Calculated properties

Ge3Si5Y4 in C2, no. 5, on the lattice of Y4Sn3Si5 by DFT-PBEsol -> D(E) averaged from about 0.4 eV below to about 0.4 eV above EF 0.425 states/eV per atom
PuZn2 in Fd-3m by DFT-PBEsol -> cell volume per atom 17.8 Å^3/atom [experiment: volume 19.47 Å³/atom (diffraction)]
MgS2Zn in P-4m2, no. 115, +1.5% biaxial strain in the (001) plane, other dimensions held by DFT-HSE06 -> computed Eg^dir 3.615 eV, total energy per atom referenced to zero strain 3.873 meV per atom, average in-plane stress (σxx + σyy)/2 (tensile > 0) 2.086 GPa
KRbTe5 in Cm, no. 8 by DFT-r2SCAN (remark: doubtful) -> static k value 22.2